DFT-PBE gives orthorhombic Ni2GeSi [Pmm2] a lattice parameter a of 3.205 Å, a unit-cell parameter b of 3.266 Å, a lattice parameter c of 4.802 Å, a mass per unit volume of 7.206 g/cm3, an average distance from each atom to its closest neighbor of 2.368 Å and a minimum first-shell distance around Si of 2.337 Å. PBE+D3(BJ) gives hexagonal AlB5N6 [P-6m2] a lattice parameter a of 2.643 Å, a lattice parameter c of 20.21 Å, a mass per unit volume of 2.242 g/cm3 and an average distance from each atom to its closest neighbor of 1.526 Å. PBE+U predicts that cubic Ni3PF12 [Im-3m] has a lattice parameter a of 7.627 Å. DFT (LDA) gives trigonal NbMoN2 [P-3m1] (at 15 GPa) a lattice parameter a of 2.841 Å, a lattice parameter c of 11.06 Å, a mass per unit volume of 9.319 g/cm3, an average distance from each atom to its closest neighbor of 2.134 Å, a minimum first-shell distance around Mo of 2.127 Å and a longest Mo bond length in the first coordination shell of 2.138 Å. DFT-PBEsol gives tetragonal Sr2PbZrO6 [P4/mmm] (at 1.5 GPa) a lattice parameter a of 4.171 Å, a lattice parameter c of 8.294 Å, a mass per unit volume of 6.555 g/cm3, an average distance from each atom to its closest neighbor of 2.239 Å, a minimum first-shell distance around O of 2.034 Å and a longest O bond length in the first coordination shell of 2.113 Å. DFT-PBE predicts that HoFeCrSi2 [Pbcm] has a lattice parameter a of 7.819 Å, a unit-cell parameter b of 7.316 Å and a lattice parameter c of 5.237 Å. DFT (r2SCAN) gives Sc2In2AlN5 [C2/m] (+1.5% uniaxial strain along [010]) a lattice parameter a of 10.58 Å, a unit-cell parameter b of 3.232 Å, a lattice parameter c of 7.757 Å, a mass per unit volume of 6.034 g/cm3, an average distance from each atom to its closest neighbor of 2.174 Å and a minimum first-shell distance around In of 2.212 Å. DFT-PBEsol predicts that InGaN2 [P3m1] has a lattice parameter a of 3.357 Å, a lattice parameter c of 5.504 Å, a mass per unit volume of 6.573 g/cm3 and an average distance from each atom to its closest neighbor of 1.995 Å. DFT-PBEsol gives Ge2Bi2Te5 [Cm] (+1% biaxial strain in the (010) plane) a lattice parameter a of 13.69 Å, a unit-cell parameter b of 6.092 Å, a lattice parameter c of 9.661 Å, a mass per unit volume of 6.945 g/cm3, an average distance from each atom to its closest neighbor of 2.873 Å and a minimum first-shell distance around Te of 2.740 Å. In experiments on unstrained Ge2Bi2Te5 (trigonal, P-3m1), the density is 7.28 g/cm³ (87 K, from X-ray cell). r2SCAN+D3(BJ) gives cubic ruthenium(VIII) oxide (-1.2% biaxial strain in the (111) plane) a lattice parameter a of 8.294 Å, a mass per unit volume of 3.845 g/cm3, an average distance from each atom to its closest neighbor of 1.688 Å, a minimum first-shell distance around Ru of 1.688 Å, a longest Ru bond length in the first coordination shell of 1.688 Å and a perpendicular strain ε_⊥ along the (111) normal of 0.689 %. Measurements on unstrained RuO4 (monoclinic, C2/c) find a density of 3.29 g/cm³ (relative density). PBE+U predicts that GdNbO4 [C2/c] has a lattice parameter a of 7.264 Å, a unit-cell parameter b of 11.28 Å, a lattice parameter c of 5.200 Å and an angle β between the conventional lattice vectors a and c of 132.0 deg. In experiments on it, b = 11.09 Å (diffraction, on the paper's own axes). DFT-PBE predicts that A15 V3Pb (+0.8% uniaxial strain along [111]) has a lattice parameter a of 5.021 Å, a mass per unit volume of 9.448 g/cm3, an average distance from each atom to its closest neighbor of 2.584 Å, a minimum first-shell distance around V of 2.511 Å, a longest V bond length in the first coordination shell of 3.105 Å and an average transverse strain of -0.392 %. In experiments on unstrained V3Pb (A15, Pm-3n), a = 4.937 Å. DFT-PBE gives trigonal Al3NP2 [P3m1] a lattice parameter a of 3.634 Å, a lattice parameter c of 9.012 Å, a mass per unit volume of 2.527 g/cm3, an average distance from each atom to its closest neighbor of 2.144 Å, a minimum first-shell distance around P of 2.295 Å and a longest P bond length in the first coordination shell of 2.362 Å. DFT (r2SCAN) predicts that fcc molybdenum has a lattice parameter a of 3.993 Å, a mass per unit volume of 10.01 g/cm3 and an average distance from each atom to its closest neighbor of 2.823 Å. In the lab, Mo (bcc, Im-3m) shows a density of 10.24 g/cm³ (293 K). DFT-PBEsol predicts that orthorhombic Fe3Co2 [Fmmm] has a lattice parameter a of 2.784 Å, a unit-cell parameter b of 3.945 Å, a lattice parameter c of 19.77 Å, a mass per unit volume of 8.731 g/cm3 and an average distance from each atom to its closest neighbor of 2.407 Å. rev-vdW-DF2 gives hexagonal FeNbS4 [P-6m2] (+1.5% biaxial strain in the (0001) plane) a lattice parameter a of 3.294 Å, a lattice parameter c of 11.48 Å, a mass per unit volume of 4.263 g/cm3, an average distance from each atom to its closest neighbor of 2.386 Å, a minimum first-shell distance around S of 2.302 Å and a longest S bond length in the first coordination shell of 2.470 Å. DFT-PBE gives SnSi3C4 [Amm2] a lattice parameter a of 3.218 Å, a unit-cell parameter b of 6.456 Å, a lattice parameter c of 9.134 Å, a mass per unit volume of 4.393 g/cm3, an average distance from each atom to its closest neighbor of 1.925 Å and a minimum first-shell distance around Si of 1.855 Å. DFT-PBE predicts that hexagonal Y10NiCd3 [P6_3/mmc] has a lattice parameter a of 9.694 Å and a lattice parameter c of 9.715 Å. DFT-PBEsol predicts that orthorhombic osmium sesquisilicide (Os2Si3) [Pbcn] (-1.5% biaxial strain in the (001) plane) has a lattice parameter a of 10.98 Å, a unit-cell parameter b of 8.836 Å, a lattice parameter c of 5.649 Å, a mass per unit volume of 11.26 g/cm3, an average distance from each atom to its closest neighbor of 2.351 Å and a minimum first-shell distance around Os of 2.317 Å. In experiments on Os2Si3 (Pbcn), a = 11.094, b = 8.927, c = 5.551 Å (diffraction, on the paper's own axes). In experiments on unstrained Os2Si3 (orthorhombic, Pbcn), the density is 11.15 g/cm³ (X-ray density). DFT (LDA) predicts that tetragonal BaTiV2O8 [I-4m2] (at 1.5 GPa) has a lattice parameter a of 7.163 Å, a lattice parameter c of 6.025 Å, a mass per unit volume of 4.458 g/cm3, an average distance from each atom to its closest neighbor of 1.809 Å, a minimum first-shell distance around Ti of 2.109 Å and a longest Ti bond length in the first coordination shell of 2.188 Å. DFT-PBEsol gives Y3Sc2GaN6 [P3m1] (+1.6% biaxial strain in the (11-20) plane) a lattice parameter a of 3.324 Å, a lattice parameter c of 16.13 Å, a mass per unit volume of 5.566 g/cm3, an average distance from each atom to its closest neighbor of 2.294 Å, a minimum first-shell distance around N of 2.171 Å and a longest N bond length in the first coordination shell of 2.487 Å. PBE+U gives orthorhombic AgMnVO4 [Pnma] a lattice parameter a of 9.770 Å, a unit-cell parameter b of 6.902 Å and a lattice parameter c of 5.439 Å. As measured, AgMnVO4 (Pnma) has a = 9.539, b = 6.813, c = 5.332 Å (single crystal, single-crystal X-ray diffraction, on the paper's own axes). DFT-PBE gives MgZn2S2Se [P3m1] (at 4 GPa) a lattice parameter a of 3.897 Å, a lattice parameter c of 9.572 Å, a mass per unit volume of 3.932 g/cm3, an average distance from each atom to its closest neighbor of 2.347 Å, a minimum first-shell distance around Se of 2.416 Å and a longest Se bond length in the first coordination shell of 2.539 Å. rev-vdW-DF2 gives hexagonal boron nitride (+1.2% biaxial strain in the (0001) plane) a lattice parameter a of 2.540 Å, a lattice parameter c of 6.561 Å, a mass per unit volume of 2.248 g/cm3, an average distance from each atom to its closest neighbor of 1.467 Å, a minimum first-shell distance around B of 1.467 Å and a longest B bond length in the first coordination shell of 1.467 Å. As measured, unstrained BN (h-BN, P63/mmc) has a density of 2.27 g/cm³. As measured, unstrained BN (hexagonal (h-BN), P63/mmc) has a = 2.504, c = 6.666 Å. DFT-PBEsol predicts that hexagonal Nb4C3Hf [P6_3/mmc] has a lattice parameter a of 3.123 Å, a lattice parameter c of 25.37 Å, a mass per unit volume of 9.085 g/cm3, an average distance from each atom to its closest neighbor of 2.302 Å, a minimum first-shell distance around Nb of 2.156 Å and a longest Nb bond length in the first coordination shell of 2.234 Å. DFT-PBE gives NbSiC2 [P3m1] a lattice parameter a of 3.216 Å, a lattice parameter c of 5.545 Å, a mass per unit volume of 4.847 g/cm3 and an average distance from each atom to its closest neighbor of 1.965 Å. DFT-PBEsol gives CdHgZn2Te4 [I-4] a lattice parameter a of 6.297 Å, a lattice parameter c of 12.49 Å, a mass per unit volume of 6.398 g/cm3, an average distance from each atom to its closest neighbor of 2.677 Å, a minimum first-shell distance around Zn of 2.633 Å and a longest Zn bond length in the first coordination shell of 2.633 Å. DFT-PBEsol predicts that cubic YbAu2In [Fm-3m] (-0.75% biaxial strain in the (111) plane) has a lattice parameter a of 6.809 Å, a mass per unit volume of 14.35 g/cm3, an average distance from each atom to its closest neighbor of 2.937 Å, a minimum first-shell distance around Au of 2.935 Å, a longest Au bond length in the first coordination shell of 2.988 Å and a perpendicular strain ε_⊥ along the (111) normal of 0.676 %. In the lab, unstrained YbAu2In (Heusler type, Fm-3m) shows a = 6.86 Å (298 K, cubic cell doubled relative to CsCl cell). DFT-PBEsol predicts that rhombohedral Cs3LuI3Br3 [R3m] (at 1 GPa) has a lattice parameter a of 8.892 Å, a lattice parameter c of 19.79 Å, a mass per unit volume of 4.389 g/cm3, an average distance from each atom to its closest neighbor of 3.036 Å and an average first-shell bond length around the I site of 2.921 Å. DFT (r2SCAN) predicts that rhombohedral MgCdSnGeO6 [R3] has a lattice parameter a of 5.247 Å, a lattice parameter c of 13.79 Å, a mass per unit volume of 6.424 g/cm3, an average distance from each atom to its closest neighbor of 1.969 Å, a minimum first-shell distance around O of 1.891 Å and a longest O bond length in the first coordination shell of 2.056 Å. rev-vdW-DF2 predicts that orthorhombic CuN2 [Cmcm] (at 20 GPa) has a lattice parameter a of 2.942 Å, a unit-cell parameter b of 9.314 Å, a lattice parameter c of 3.599 Å, a mass per unit volume of 6.167 g/cm3, an average distance from each atom to its closest neighbor of 1.865 Å and a mean distance d_avg of the 4 nearest atoms from the N site of 1.894 Å. DFT-PBE gives GaAlNAs [P3m1] a lattice parameter a of 3.559 Å, a lattice parameter c of 6.048 Å, a mass per unit volume of 4.647 g/cm3, an average distance from each atom to its closest neighbor of 2.108 Å, a minimum first-shell distance around As of 2.347 Å and a longest As bond length in the first coordination shell of 2.503 Å.